Simulation summary

We ran r2SCAN on KAuO in I4/mmm and found that its cell volume per atom is 21.6 A^3/atom.
We ran SevenNet-l3i5 (machine-learned potential) on B2 VRu in Pm-3m (+3% biaxial strain in the (110) plane) and found that its cell volume per atom is 14.0 A^3/atom. In experiments on unstrained VRu (Pm-3m), the volume is 13.50 Å³/atom (diffraction).
We ran B3LYP+SOC on hexagonal AlHPRb in P63mc and found that its cell volume per atom is 22.5 A^3/atom.
When rhombohedral AgScSe2 (silver scandium selenide) in R-3m is calculated with MACE-MPA-0 (machine-learned potential), the cell volume per atom is 22.6 A^3/atom.
We ran SCAN on PtPdAgZn in Pmmm and found that its cell volume per atom is 14.8 A^3/atom.
We ran PBEsol on monoclinic SrW2O6 (strontium tungsten oxide) in C2/m ((001)-plane biaxial strain: -0.5%) and found that its cell volume per atom is 13.8 A^3/atom.
We ran optB88-vdW on tetragonal Hf-Zr-Mo-Rh compound HfZrMoRh in P4mm and found that its cell volume per atom is 18.0 A^3/atom.
We ran PET-OMAD-S (machine-learned potential) on TaRhPt in Imm2 and found that its cell volume per atom is 15.2 A^3/atom.
We ran r2SCAN on SrPdPt2O6 in Cmmm (+1.5% biaxial strain in the (100) plane) and found that its cell volume per atom is 12.5 A^3/atom.
When MgYRh4 in F-43m is calculated with PBEsol, the cell volume per atom is 16.5 A^3/atom.
We ran r2SCAN on orthorhombic Ba2SrCaSe4 (barium strontium calcium selenide) in Cmmm and found that its cell volume per atom is 33.0 A^3/atom.
We ran PET-OMAD-S (machine-learned potential) on orthorhombic Y2Si3 (yttrium silicide) in Fdd2 and found that its cell volume per atom is 18.9 A^3/atom.
When HfNb3 in P4/mmm is calculated with PBEsol, the cell volume per atom is 18.3 A^3/atom.
When BaAg2SiS3Se in P1 is calculated with r2SCAN+SOC, the cell volume per atom is 24.0 A^3/atom.
When monoclinic ordered Sr0.2Ca0.8O in C2/m ((001)-plane biaxial strain: -0.8%) is calculated with MACE-MPA-0 (machine-learned potential), the cell volume per atom is 14.6 A^3/atom.
We ran PBEsol on tetragonal Sc-Cu-Ag compound Sc2CuAg2 in I4/mmm and found that its cell volume per atom is 17.5 A^3/atom.
We ran r2SCAN on tetragonal AlAsGa4N4 in I-4m2 and found that its cell volume per atom is 13.0 A^3/atom.
We ran TM on monoclinic Rb2Li2SnO4 (rubidium lithium tin oxide) in C2/m and found that its cell volume per atom is 13.6 A^3/atom.
When trigonal ZrSn2Te6 (zirconium tin telluride) in P-31m is calculated with BEEF-vdW (remark: doubtful: it relaxed to a cell whose proportions differ from the given one's by over 8%), the cell volume per atom is 34.2 A^3/atom.
We ran r2SCAN on chalcopyrite AgGaS2 ((001)-plane biaxial strain: -3%) and found that its cell volume per atom is 21.1 A^3/atom. Experimentally, unstrained AgGaS2 (I-42d) has a volume of 21.30 Å³/atom (diffraction).
We ran PET-MAD-S 1.6 (machine-learned potential) on TiSi5C6 in P3m1 and found that its cell volume per atom is 10.8 A^3/atom.
When Ag2Ga2SeTe3 in C2 is calculated with MACE-MPA-0 (machine-learned potential), the cell volume per atom is 30.2 A^3/atom.
We ran PBEsol on Sc2InTe in R3m and found that its cell volume per atom is 24.5 A^3/atom.
We ran PBEsol on orthorhombic Ba5P4 (barium phosphide) in Cmce ((001)-plane biaxial strain: -1.5%) and found that its cell volume per atom is 30.6 A^3/atom. In the lab, unstrained Ba5P4 (Pnma) shows a volume of 32.10 Å³/atom (diffraction).